α-NaMnO2 (C2/m): theory against experiment

Volume: calculated: r2SCANh 10.65 Å³/atom; DFT-HSE06 10.8 Å³/atom; r2SCAN+rVV10 10.58 Å³/atom; DFT-r2SCAN 10.73 Å³/atom; DFT-PBEsol 10.72 Å³/atom; PET-OMat-S (machine-learned potential) 11.33 Å³/atom; the RPA on the volume (on r2SCAN's orbitals) 10.75 Å³/atom; r2SCAN+U+rVV10 10.64 Å³/atom; PBE0 10.8 Å³/atom; r2SCAN+U 10.79 Å³/atom; DFT-PBE 10.8 Å³/atom; PBE+U 11.38 Å³/atom | lab: 10.70 Å³/atom (diffraction)